Compound; Symmetry; Theory; Remark; Formation energy [eV per atom]; expt.
BiSb3SeTe5; R3m; PET-OMAD-S (machine-learned potential); doubtful: it includes the strain energy of another functional's geometry; -0.18; -
CsLiZnS2; I-4m2; DFT-PBEsol; -; -1.18; -
TaNiP; P6_3/mmc; DFT (r2SCAN); -; -0.69; -
Fr2Rb2CuAg3Te4; Cm; SCAN+rVV10; doubtful: it includes the strain energy of another functional's geometry; -0.67; -
Zr2VN3; Immm; DFT-PBEsol; -; -1.59; -
Ti4CuGaN2; P-6m2; hybrid DFT (HSE06); doubtful: it includes the strain energy of another functional's geometry; -1.13; -
cadmium cyanamide; I-42d; hybrid DFT (HSE06); doubtful: it includes the strain energy of another functional's geometry; 0.09; -
Mo3W5; Pmm2; DFT (r2SCAN); -; 0.10; -
CdSnGeO2Br2; Cm; r2SCAN+rVV10; -; -1.22; -
InGa5AlP7; R3m; DFT-PBEsol; -; -0.39; -
Cd5S2SeTe2; I-4m2; DFT (r2SCAN); -; -0.68; -
ordered In0.5Al0.5Au; P4/mmm; rMS-RPBEl; -; -0.17; -
ZrNbC2; R3m; MS2; doubtful: it includes the strain energy of another functional's geometry; -0.51; -
MnCo2Al; Fm-3m; vdW-DF-C09; -; -0.35; MnCo2Al (alloy, Pm-3m): formation enthalpy = -110.4 kJ/mol, or -0.2861 eV/atom (298 K, high-temperature direct synthesis calorimetry)
Ni2Cu2Sn; I4mm; hybrid DFT (HSE06); -; 0.08; -
MgHg2Cl6; C2/m; rVV10; -; -1.15; -